Calculations on BaFe2O4 (barium monoferrite) in No. 182 with r²SCAN yield a theoretical smallest direct gap of 2.81 eV.
With r²SCAN, we obtain for Cl2CsLi in No. 129 a net spin moment of 0.00 Bohr magnetons per atom.
Calculations on BeF6K6MoO4 in No. 160 with r²SCAN yield a ΔHf of -2.80 eV/atom.
Calculations on MnOSb in No. 129 with r2SCAN+rVV10 yield a ΔHf of -1.15 eV/atom.
With r2SCAN+rVV10, we obtain for YMnAsO in I4mm a maximum local moment m_max of 3.77 μ_B, a spontaneous magnetization of 0.00 T, a Fermi-level spin polarization magnitude of 0.0 % and an energy advantage of parallel spin alignment over the best alternative arrangement of -457 meV per magnetic atom.
With r²SCAN, we obtain for Ruddlesden-Popper CoLa2O4 in No. 139 a ΔHf of -2.94 eV/atom.
With r2SCAN+U, we obtain for CrNiO3 in No. 155 a mean atomic volume of 9.5 Å^3/atom.
Calculations on Mn6Co4Ga2Al3 in I4/mmm with r²SCAN yield a lattice mismatch strain on Fe(001) (best symmetry-preserving match) of 1.4 %, a smallest commensurate supercell area on Fe(001) with at most 2% strain of 8.00 Å² and an in-plane strain for the best simple epitaxial match to the iron (001) substrate of 1.4 %.
With r²SCAN, we obtain for Lu3Zn2P3O2 in P3m1 a density of 7.64 g cm⁻³, an energy above the convex hull of competing phases of 28 meV/atom and a cohesive energy of the solid of 5.11 eV/atom.
Calculations on AlMnNi in No. 99 with r²SCAN yield a mean atomic volume of 12.5 Å^3/atom.
With r²SCAN, we obtain for zinc-blende lithium chloride (partner: Li(001)) a work of adhesion Wad on Li(001) (r2SCAN) of 0.17 J m⁻², a r2SCAN wetting ratio with Li(001) of 0.19 and an interface energy γ_int with the (001) face of lithium from r²SCAN of 0.56 J m⁻².
Calculations on Ba2Fe2O5 (dibarium ferrite) in No. 123 with r²SCAN yield a mean atomic volume of 14.2 Å^3/atom.
With r²SCAN, we obtain for Mn2BeAl in Fm-3m a ΔHf of -0.12 eV/atom.
With r²SCAN, we obtain for Ac2HfO6Zn in No. 87 a mean atomic volume of 13.7 Å^3/atom.
With r²SCAN, we obtain for MnTa2O6 (manganese tantalate) in No. 136 a ΔHf of -2.89 eV/atom.
With r²SCAN, we obtain for Mn4Ir2TlTe2 in I4/mmm a maximum local moment m_max of 3.90 μ_B, a spontaneous magnetization of 0.00 T, a Fermi-level spin polarization magnitude of 0.0 % and an energy advantage of parallel spin alignment over the best alternative arrangement of -249.4 meV per magnetic atom.
With r²SCAN, we obtain for Ba3Pb2Fe4O11 in I4/mmm a net spin moment of 0.00 Bohr magnetons per atom.
Calculations on Co2Mg2NiSe5 in No. 115 with r²SCAN yield a maximum local moment m_max of 2.50 μ_B and a spontaneous magnetization of 0.40 T.
Calculations on CrMoO3 in No. 148 with HSE yield a theoretical smallest direct gap of 2.60 eV and a density of 6.28 g cm⁻³.
With r²SCAN, we obtain for MnFeCo2 in Fm-3m a maximum local moment m_max of 3.15 μ_B, a spontaneous magnetization of 2.31 T, a Fermi-level spin polarization magnitude of 21 % and an energy advantage of parallel spin alignment over the best alternative arrangement of 244 meV per magnetic atom.
Calculations on Fe6MnN2Pt in No. 123 with GGA-PBE yield a density of 9.04 g cm⁻³, an energy above the convex hull of competing phases of 20 meV/atom, a cohesive energy of the solid of 5.08 eV/atom and a total DOS at the Fermi energy of 0.64 per eV per atom.
With r²SCAN, we obtain for FLaMnSi in No. 123 a theoretical electronic band gap of 0.00 eV.
Calculations on full-Heusler AlCo2Mn with r²SCAN yield an ε_misfit for the best simple lattice match to Ge(001) without symmetry breaking of 0.2 %.
With r2SCAN+U, we obtain for pyr-iron(III) fluoride a mean atomic volume of 17.4 Å^3/atom. Measurements on it find a volume of 17.20 Å³/atom (diffraction).